First-principles data

- Pt3In2 (space group P63/mmc): DFT-r2SCAN high-frequency edge of the phonon DOS 218 cm^-1, centroid of the phonon DOS 116 cm^-1, Debye temperature from the first moment of the phonon density of states 223 K, largest phonon band gap 25 cm^-1, zero-point energy correction 21.6 meV/atom, specific heat cv at 298 K 0.149 J/g·K [measured: Debye temperature 254 K (hexagonal Pt3Tl2 type, ceramic, calorimetric, low-temperature heat capacity)]
- CrNbO4 (space group C2/m): r2SCAN+U high-frequency edge of the phonon DOS 985 cm^-1, maximum longitudinal phonon frequency at the Gamma point 979 cm^-1, centroid of the phonon DOS 406 cm^-1, Debye temperature from the first moment of the phonon density of states 779 K, largest phonon band gap 0 cm^-1, zero-point energy correction 75.5 meV/atom
- defect chalcopyrite HgAl2Se4: DFT-r2SCAN high-frequency edge of the phonon DOS 396 cm^-1, maximum longitudinal phonon frequency at the Gamma point 392 cm^-1, centroid of the phonon DOS 181 cm^-1, Debye temperature from the first moment of the phonon density of states 347 K, largest phonon band gap 96 cm^-1, zero-point energy correction 33.6 meV/atom
- perovskite LaInO3: DFT-r2SCAN high-frequency edge of the phonon DOS 611 cm^-1, centroid of the phonon DOS 283 cm^-1, Debye temperature from the first moment of the phonon density of states 544 K, largest phonon band gap 19 cm^-1, zero-point energy correction 52.7 meV/atom, specific heat cv at 298 K 0.345 J/g·K
- CrH16C8O2Br2 (space group P-1): r2SCAN+rVV10 high-frequency edge of the phonon DOS 3127 cm^-1, centroid of the phonon DOS 1209 cm^-1, Debye temperature from the first moment of the phonon density of states 2318 K, largest phonon band gap 1499 cm^-1, zero-point energy correction 224.8 meV/atom, specific heat cv at 298 K 0.729 J/g·K
- K3FeO3 (space group C2/m): r2SCAN+U high-frequency edge of the phonon DOS 663 cm^-1, maximum longitudinal phonon frequency at the Gamma point 662 cm^-1
- Ba3UN4 (space group Fmm2): DFT-r2SCAN high-frequency edge of the phonon DOS 665 cm^-1, maximum longitudinal phonon frequency at the Gamma point 657 cm^-1
- alpha-Mg2C3: DFT-r2SCAN high-frequency edge of the phonon DOS 1853 cm^-1, maximum longitudinal phonon frequency at the Gamma point 1853 cm^-1, centroid of the phonon DOS 519 cm^-1, Debye temperature from the first moment of the phonon density of states 995 K, largest phonon band gap 540 cm^-1, zero-point energy correction 96.5 meV/atom
- MnAlIrO6 (space group P-31c): r2SCAN+U (remark: may be too low, without LO-TO splitting) high-frequency edge of the phonon DOS 672 cm^-1
- Cd8Te7Se (space group F-43m): r2SCAN+rVV10 high-frequency edge of the phonon DOS 174 cm^-1, maximum longitudinal phonon frequency at the Gamma point 174 cm^-1, centroid of the phonon DOS 104 cm^-1, Debye temperature from the first moment of the phonon density of states 199 K, largest phonon band gap 0 cm^-1, zero-point energy correction 19.3 meV/atom
- BaFe2Se3 (space group Pm): r2SCAN+rVV10 high-frequency edge of the phonon DOS 302 cm^-1, maximum longitudinal phonon frequency at the Gamma point 302 cm^-1, centroid of the phonon DOS 144 cm^-1, Debye temperature from the first moment of the phonon density of states 277 K, largest phonon band gap 12 cm^-1, zero-point energy correction 26.8 meV/atom [measured: BaFe2Se3 (Pnma): Debye temperature 183 K (polycrystal, calorimetric, T^3 term of a T^3 + T^5 fit to low-temperature heat capacity)]
- Cs2MgH4 (space group Pnma): DFT-r2SCAN high-frequency edge of the phonon DOS 1349 cm^-1, centroid of the phonon DOS 463 cm^-1, Debye temperature from the first moment of the phonon density of states 888 K, largest phonon band gap 446 cm^-1, zero-point energy correction 86.1 meV/atom, specific heat cv at 298 K 0.403 J/g·K